PET-OMat-S (machine-learned potential) run on inverse Heusler Ti2FeGa [F-43m], +1.2% uniaxial strain along [111] finished: E(ε) − E(0) = 0.964 meV/atom, uniaxial normal stress (compression negative) = 1.835 GPa
r²SCAN+rVV10 run on Nb₄WCr₃N₄ [Amm2, No. 38] (remark: doubtful: it includes the strain energy of another functional's geometry) finished: formation enthalpy = -0.87 eV/atom
HSE06 run on Pb₃Mg₂Se₅ [R3̄m, No. 166], biaxially strained by +1% in the (112̄0) plane finished: atomic volume = 25.9 Å³/atom
SevenNet-0+D3(BJ) (machine-learned potential) run on Ga₂TeSe [P3m1, No. 156] (remark: without LO-TO splitting) finished: ω_max(Γ) = 273 1/cm
HSE06 run on La₃B₂C₂O₂ [C2/m, No. 12] (remark: doubtful: it includes the strain energy of another functional's geometry) finished: formation enthalpy = -1.42 eV/atom
r2SCAN run on Hf₂Pt₃ [Cmcm, No. 63] finished: volumetric mass density = 17.86 g/cm³, avg. NN distance rNN = 2.750 angstrom, lattice parameter along the a axis = 14.67 angstrom, length of lattice vector b = 4.903 angstrom, c = 4.871 angstrom, mean Hf-site bond distance (CN = 12) = 2.965 angstrom; vs experimental value: a = 14.653, b = 4.874, c = 4.867 Å (295 K, neutron powder diffraction, on the paper's own axes)
PBEsol+DMFT run on YCoAlGa [Cmc2₁, No. 36] finished: maximum PM-phase persistent d-shell moment = 0.163 μB, largest instantaneous d-shell moment m_inst = 1.382 μB, quasiparticle mass enhancement = 1.164
SCAN run on NbNi₅ [F4̄3m, No. 216], under 1.5 GPa finished: DOS near EF (about ±0.2 eV) = 0.703 states/eV per atom
r2SCAN run on LaZr₂Ge [Cmcm, No. 63] finished: atomic volume = 25.3 Å³/atom
TASK run on MgBe₃Se₄ [P4̄3m, No. 215], biaxially strained by +3% in the (001) plane finished: calculated energy gap = 3.91 eV
r²SCAN+rVV10 run on Na2AlH5 [P4/mmm], +2.4% biaxial strain in the (110) plane finished: E_onset (α = 10 μm⁻¹) = 5.232 eV, 589 nm reflectivity = 7.783 %, refractive index n (λ = 589 nm) = 1.774, Im(ñ) at 589 nm = 0.000, refractive index n (λ = 193 nm) = 2.540, Im(ñ) at 193 nm = 0.853
r2SCAN run on SrCuMnGe₂ [I4̄m2, No. 119], under uniaxial strain of +2% in the [001] direction finished: DOS near EF (about ±0.2 eV) = 0.252 states/eV per atom, near-EF spin polarization = 35.64 %, largest on-site spin moment = 3.930 μB, element-resolved orbital moment for the most magnetic element = 0.012 μB, E(ε) − E(0) = 2.443 meV/atom, uniaxial normal stress (compression negative) = 1.953 GPa
HSE06 run on SrCaGe₄O₁₀ [P1, No. 1] finished: calculated minimum vertical band gap = 4.517 eV
PBEsol run on Ni3Pt5Si4 [I-42m], I-42m order with 58% unlike pairs finished: formation enthalpy = -0.63 eV/atom
PBEsol run on AgAl2Te4 [P-42m] finished: formation enthalpy = -0.26 eV/atom
PET-MAD-S 1.6+D3(BJ) (machine-learned potential) run on CBr3F [Pnma], at 6 GPa finished: atomic volume = 19.9 Å³/atom
PBEsol run on LaAlGeN₂O₂ [P3m1, No. 156] finished: atomic volume = 14.4 Å³/atom
PBEsol run on CaMnAsH [P4/nmm, No. 129], under 15 GPa finished: atomic volume = 12.5 Å³/atom
WC run on TaMoW₄ [C2/m, No. 12] finished: calculated energy gap = 0.00 eV
MEAM (force field) run on hcp Co [P63/mmc] finished: bulk modulus K = 195 GPa; vs experimental value: bulk modulus 181.5 GPa
PET-OMat-S+D3(BJ) (machine-learned potential) run on MgMn2Zn3S2Se4 [Cm] finished: lowest optical phonon frequency at Γ (imaginary shown as negative) = 40.17 1/cm
PBEsol run on L10 FePt finished: atomic volume = 13.4 Å³/atom; vs experimental value: volume 13.80 Å³/atom (diffraction)
HSE06 run on Cs2SeS2 [Cmc21] finished: atomic volume = 36.7 Å³/atom
LDA run on Sc₂AlCo₃ [R3̄m, No. 166], at the lattice parameters of Sc₂FeCo₃ finished: DOS near EF (about ±0.2 eV) = 1.390 states/eV per atom
HSE06 run on Ga₂Sb₄P₅As [P3m1, No. 156] finished: calculated energy gap = 0.00 eV
HSE06+D3(BJ) run on LuInO₃ [Cmc2₁, No. 36] finished: calculated minimum vertical band gap = 3.092 eV
HSE06 run on LaPtSbO₆ [P3̄1m, No. 162] finished: atomic volume = 14.1 Å³/atom
HSE06 run on KNbO3 [Amm2], at 2.5 GPa finished: calculated minimum vertical band gap = 4.404 eV
PBEsol run on SrHOCl [P63mc], +2.25% biaxial strain in the (11-20) plane, other dimensions held finished: E(ε) − E(0) = 4.183 meV/atom, average in-plane stress (tensile positive) = 1.783 GPa
DD-r²SCANH run on BaPdO₃ [P6₃/mmc, No. 194] finished: calculated energy gap = 3.72 eV
r2SCAN run on Ba₂MgBi₂ [Cmc2₁, No. 36], under uniaxial strain of -0.8% in the [010] direction finished: lattice parameter along the a axis = 5.013 angstrom, length of lattice vector b = 18.58 angstrom, c = 8.667 angstrom, volumetric mass density = 5.899 g/cm³, avg. NN distance rNN = 3.195 angstrom, d_min(Mg–first shell) = 2.958 angstrom
MACE-MPA-0 (machine-learned potential) run on Sn₃PtNi₁₂ [P4/mmm, No. 123] finished: atomic volume = 12.7 Å³/atom